Compound	Symmetry	System	measured	Method	Result
Pd3Cu	Pmmm	-	-	r²SCAN	density of states within about 0.2 eV of the Fermi energy 1.330 states/eV per atom; Fermi-surface average of v_F 2.404 10⁵ m/s
CsCl-type HfOs	-	(111) in-plane biaxial strain of +1%	-	GGA-PBE	density of states within about 0.2 eV of the Fermi energy 0.140 states/eV per atom; total energy per atom referenced to zero strain 4.046 meV/atom; average in-plane stress (tensile positive) 3.829 GPa
AlB2-type MgB₂	-	-	shear modulus 115.6 GPa (polycrystal, 295 K, resonant ultrasound spectroscopy), Young's modulus 272.5 GPa (ceramic, resonant ultrasound spectroscopy)	GGA-PBE	density of states within about 0.2 eV of the Fermi energy 0.235 states/eV per atom; Fermi-surface average of v_F 8.315 10⁵ m/s; Voigt–Reuss–Hill shear modulus 116.6 GPa; modulus of elasticity (Hill average) 276.9 GPa; C11 422.8 GPa; C12 55.05 GPa
C15 MgZn2	Fd-3m	-	MgZn2 (P63/mmc): melting point 595 °C (cooling curve)	GGA-PBEsol	density of states within about 0.2 eV of the Fermi energy 0.235 states/eV per atom; melting point 832.4 K